Simulation summary

Q: What does r²SCAN give for Cu13Si2 in P-1?
A: The formation energy is 0.0 eV/atom.

Q: What does r2SCAN+rVV10 give for RbAgHfTe3 in P21/m?
A: The density is 6.56 g/cm³, the energy above competing phases is -15 meV/atom and the cohesive energy is 3.93 eV/atom.

Q: What does r²SCAN give for an eta6-Cu$_5$Sn$_4$(11$\bar{1}$) slab in C2, No. 5?
A: The surface energy is 0.9 J/m2.

Q: What does r2SCAN+rVV10 give for Na3HoI6 in C2 (remark: 4f moments left out)?
A: The net magnetic moment is 0.0 μB/atom.

Q: What does r²SCAN give for Rh$_3$Tl$_2$S$_2$ (rhodium thallium sulfide) in R$\bar{3}$m, No. 166?
A: The bulk modulus is 94 GPa.

Q: What does r2SCAN+rVV10 give for Pd$_3$Au$_4$ intermetallic in Immm, No. 71?
A: The density is 16.33 g/cm³, the energy above competing phases is 4 meV/atom, the cohesive energy is 4.19 eV/atom and the states at Fermi level is 0.42 per eV per atom.

Task: estimate the r²SCAN result for CuTa2S4 in P3m1.
Answer: volume 18 Å³/atom

Q: What does G0W0@r2SCAN (with r2SCAN's spin-orbit coupling added) give for Sr$_8$Bi$_5$Br (strontium bismuth bromide) in I$\bar{4}$, No. 82?
A: The calculated least direct gap by G0W0 with spin-orbit coupling is 0.81 eV and the calculated excess of the least direct gap over the band gap by G0W0 with spin-orbit coupling is 0.00 eV.

Task: estimate the r2SCAN+rVV10 result for CaCuSn3 in I4mm.
Answer: volume 25 Å³/atom

Q: What does r²SCAN give for Pt$_4$Cu$_3$Ge (platinum copper germanide) in I4/mmm, No. 139?
A: The formation energy is -0.3 eV/atom.

Task: estimate the r²SCAN result for EuLu$_2$O$_4$ (europium lutetium oxide) in Pnma, No. 62.
Answer: density 9.77 g/cm³, energy above competing phases -1 meV/atom and cohesive energy 6.80 eV/atom

Q: What does r2SCAN+rVV10 give for Na2Mg3F8 in C2/m?
A: The density is 2.86 g/cm³, the energy above competing phases is 50 meV/atom and the cohesive energy is 4.72 eV/atom.

Q: What does HSE06 give for La$_3$CuGeSe$_7$ in P6$_3$, No. 173?
A: The formation energy is -1.6 eV/atom.

Q: What does r²SCAN give for the (100) facet of Ca$_3$Sn$_2$O$_7$ (calcium tin oxide) in Cmc2$_1$, No. 36?
A: The ionization energy is 4.9 eV.

Q: What does HSE06, as a correction to r2SCAN give for the (110) facet of Ca$_2$V$_2$O$_7$ (calcium vanadium oxide) in C2/m, No. 12 (against: GaN)?
A: The ionisation energy by HSE06 is 7.97 eV and the electron affinity by HSE06 is 3.06 eV.

Q: What does r²SCAN give for Ca3Ir4Ge4 in I-43m?
A: The bulk modulus is 132 GPa.

Task: estimate the r²SCAN result for interstitial He in HfAsS in Immm (remark: in a cell of 12 atoms).
Answer: binding energy of one added He atom -1.88 eV and volume that one added He atom takes up 7.2 Å³

Q: What does r2SCAN+rVV10 give for an orthorhombic MgGeN$_2$(010) slab (atoms: as cut)?
A: The semilocal ionisation energy is 5.94 eV and the semilocal electron affinity is 2.59 eV.

Q: What does r²SCAN give for the (101) facet of TmMnGe (thulium manganese germanide) in Pnma, No. 62?
A: The work function is 3.3 eV.

Task: estimate the G0W0@r2SCAN (with r2SCAN's spin-orbit coupling added) result for chalcopyrite ZnSnAs$_2$ in I$\bar{4}$2d, No. 122.
Answer: calculated least direct gap by G0W0 with spin-orbit coupling 0.50 eV and calculated excess of the least direct gap over the band gap by G0W0 with spin-orbit coupling 0.00 eV

Q: What does RPBE give for the (10$\bar{1}$0) facet of HfFe$_3$ intermetallic in P6$_3$/mmc, No. 194 (slab: large)?
A: The adsorption energy of C by RPBE is 0.88 eV, the adsorption energy of O by RPBE is -2.57 eV and the adsorption energy of C less that of O by RPBE is 3.448 eV.

Task: estimate the r2SCANh result for Ti$_{15}$MoS$_{32}$ (titanium molybdenum sulfide) in R$\bar{3}$m, No. 166 (spin polarization neglected).
Answer: density 3.26 g/cm³

Q: What does r2SCAN, against HSE06's band edges give for Ca on Al's site in Al4C2SeS in I-4?
A: The defect's acceptor level, above the valence-band top is 1.67 eV, the defect's deepest level, from the nearer band edge is 0.62 eV, the peak of the defect's emission is 1.33 eV and the defect's classical barrier to capture is 1.33 eV.

Task: estimate the HSE06 result for Ag2SiSe3 in Cmc21.
Answer: calculated least direct gap 1.80 eV

Q: What does PBEsol give for rock-salt LaSb in Fm-3m?
A: The volume is 34 Å³/atom.
Experiment gives LaSb (Fm-3m) a volume of 34.17 Å³/atom (diffraction).

Q: What does r2SCAN+rVV10 give for CaAs$_2$P in P$\bar{1}$, No. 2?
A: The shear modulus is 33 GPa and the Young's modulus is 81 GPa.

Q: What does HSE06 give for BaCrO$_4$ (barium chromium oxide) in I4$_1$/a, No. 88?
A: The calculated least direct gap is 4.11 eV.
In experiments on BaCrO4 (Pnma), the band gap is 2.63 eV (powder, UV-visible diffuse reflectance).

Task: estimate the r²SCAN result for the (2$\bar{1}$$\bar{1}$3) facet of Ru$_4$AlGe$_3$ (ruthenium aluminum germanide) in R3, No. 146.
Answer: surface energy 2.0 J/m2

Task: estimate the the study of adsorption in HSE06+D4 (starting from r2SCAN's structures) result for the (110) facet of Ir$_2$ZrSi (iridium zirconium silicide) in Pnma, No. 62.
Answer: adsorption energy of H by HSE06+D4 -1.054 eV

Task: estimate the r2SCAN+D4 result for As$_4$S$_3$ in R$\bar{3}$m, No. 166.
Answer: bulk modulus 34 GPa
As measured, As4S3 (β, Pnma) has a bulk modulus of 17 GPa (298 K, isothermal).

Task: estimate the r2SCAN+rVV10 result for the (210) surface of ZrO2 in Pca21.
Answer: surface energy 1.7 J/m2
Experiment gives ZrO2 (monoclinic, P21/c) a mean surface energy of 3.4 J/m² (surface enthalpy, anhydrous surface, averaged over facets, calorimetry on nanoparticles).

Task: estimate the r²SCAN result for the (100) facet of Ca$_2$Ni$_3$Ge$_2$ (calcium nickel germanide) in Pmma, No. 51 (spin polarization neglected).
Answer: surface energy 1.2 J/m2